Simulation summary

SnSi5C6 (C2), under 10 GPa by GFN1-xTB (tight binding) → calculated lowest direct bandgap 1.940 eV
Sc3Ga2AlN6 (P3m1), +3% biaxial strain in the (0001) plane by HSE06 → calculated energy band gap 3.25 eV
CeCu3GaAl (P2/m), +2.4% biaxial strain in the (010) plane by PET-OMat-S (machine-learned potential) → E_strained − E_unstrained 8.810 meV per atom, average in-plane stress (tensile positive) 3.388 GPa
Hg2SeTe (P3m1) by PET-OMat-S (machine-learned potential) → mean atomic volume 33.9 A^3/atom
AuNa2P (Cmcm) by PBE → lowest q = 0 optical phonon frequency ν_opt (minus sign if imaginary) 29.92 cm⁻¹
Co3Ir4Ru (P2) by PBEsol → E_form 0.06 eV atom⁻¹
NaCl-type CsCl by r2SCAN (remark: doubtful) → direction-averaged hole mass mh (harmonic mean) 2.116 m_0
PtNbS4, 2D form, in-plane strain: +4.8%, biaxial by vdW-DF-C09 → calculated energy band gap 0.00 eV
Ga4AsSb3 (Amm2) by PBE → lattice parameter a 4.316 Å, b lattice parameter 8.630 Å, lattice constant c 12.20 Å, theoretical density 5.254 g/cc, mean distance to the closest neighbouring atom 2.596 Å
GeSi2O6 (C2), [100] axis strained uniaxially by +1.6% by PBEsol → E_strained − E_unstrained 0.560 meV per atom, uniaxial stress (+ tensile, − compressive) 0.938 GPa
AlB2-type ScB2, under 12 GPa by MACE-MPA-0 (machine-learned potential) → mean atomic volume 9.5 A^3/atom [expt.: ScB2 (P6/mmm) at ambient pressure: volume = 10.08 Å³/atom (diffraction)]
GaAl3O6 (R-3), +2% uniaxial strain along [11-20] by PBE (remark: doubtful) → direction-averaged hole mass mh (harmonic mean) 1.905 m_0